Simulation summary

According to PBE, Mg2Ag3In3 [P-6m2, #187] has an a-axis length of 6.353 Å, a cell length c of 4.764 Å, a mass per unit volume of 7.146 g/cc, a mean nearest-neighbor separation of 2.992 Å, a shortest Mg–X distance (X in the first shell) of 2.963 Å and a longest center-to-vertex distance in the Mg coordination polyhedron of 3.177 Å.
According to LDA, GaSb (gallium antimonide) has an a-axis length of 6.056 Å, a mass per unit volume of 5.726 g/cc, a mean nearest-neighbor separation of 2.622 Å, a shortest Ga–X distance (X in the first shell) of 2.622 Å and a longest center-to-vertex distance in the Ga coordination polyhedron of 2.622 Å. Experimentally, it has a = 6.096 Å (zincblende, 298 K) and a density of 5.6 g/cm³.
According to PBEsol, TaW5Mo2 [Pm, #6] has an a-axis length of 2.742 Å, a b-axis lattice constant of 4.465 Å, a cell length c of 10.36 Å, a mass per unit volume of 16.98 g/cc, a mean nearest-neighbor separation of 2.715 Å and a conventional unit cell angle β of 94.93 °.
According to PBEsol, RhAgSi2 [Pmn21, #31] (6 GPa) has an a-axis length of 3.345 Å, a b-axis lattice constant of 5.571 Å, a cell length c of 6.155 Å, a mass per unit volume of 7.729 g/cc, a mean nearest-neighbor separation of 2.402 Å and an average distance from the Rh site to its 9 nearest neighbors of 2.599 Å.
At the PBE level, Si2CO6 [C2] (+1% uniaxial strain along [010]) shows an a-axis length of 7.663 Å, a b-axis lattice constant of 4.928 Å, a cell length c of 5.122 Å, a mass per unit volume of 2.819 g/cc, a mean nearest-neighbor separation of 1.496 Å and a shortest O–X distance (X in the first shell) of 1.396 Å.
At the rev-vdW-DF2 level, CdI2-type manganese(II) iodide (remark: not the ground state) shows an a-axis length of 4.101 Å, a cell length c of 6.775 Å, a mass per unit volume of 5.197 g/cc, a mean nearest-neighbor separation of 2.890 Å, a shortest I–X distance (X in the first shell) of 2.890 Å and a longest center-to-vertex distance in the I coordination polyhedron of 2.890 Å. Experimentally, MnI2 (P-3m1) has a = 4.16 Å and a density of 5 g/cm³ (given as specific gravity).
According to PBE+U, Rb2NiC2O6 [Fdd2, #43] has an a-axis length of 12.06 Å, a b-axis lattice constant of 17.97 Å and a cell length c of 6.697 Å.
According to PBE, HfNbO4 [R-3m, #166] has an a-axis length of 3.552 Å, a cell length c of 17.57 Å, a mass per unit volume of 8.703 g/cc and a mean nearest-neighbor separation of 2.177 Å.
At the PBE level, CdHgBe3Se5 [Imm2, #44] (+2.4% uniaxial deformation along [100]) shows an a-axis length of 3.966 Å, a b-axis lattice constant of 3.870 Å, a cell length c of 28.77 Å, a mass per unit volume of 5.528 g/cc, a mean nearest-neighbor separation of 2.362 Å and a shortest Hg–X distance (X in the first shell) of 2.672 Å.
At the PBE level, Li3Sb (lithium antimonide) [Fm-3m, #225] (+2.4% (111) biaxial strain) shows an a-axis length of 6.655 Å, a mass per unit volume of 3.214 g/cc, a mean nearest-neighbor separation of 2.833 Å, a shortest Li–X distance (X in the first shell) of 2.829 Å, a longest center-to-vertex distance in the Li coordination polyhedron of 2.899 Å and a lattice strain Δd/d0 of the (111) planes of -0.028 %. Experimentally, unstrained Li3Sb (β, BiF3 type, Fm-3m) has a = 6.572 Å (low-temperature phase, below 923 K). Experimentally, unstrained Li3Sb (β, Fm-3m) has a density of 3.29 g/cm³.
At the PBEsol level, Ni6AuCu2Sn3 [Immm] (+1% biaxial strain in the (100) plane) shows an a-axis length of 3.980 Å, a b-axis lattice constant of 6.640 Å, a cell length c of 12.21 Å, a mass per unit volume of 10.63 g/cc, a mean nearest-neighbor separation of 2.556 Å and a shortest Cu–X distance (X in the first shell) of 2.562 Å.
According to PBEsol, CoAgCu2Al6 [P3m1, #156] has an a-axis length of 4.138 Å, a cell length c of 10.02 Å, a mass per unit volume of 5.095 g/cc, a mean nearest-neighbor separation of 2.422 Å, a shortest Cu–X distance (X in the first shell) of 2.422 Å and a longest center-to-vertex distance in the Cu coordination polyhedron of 2.863 Å.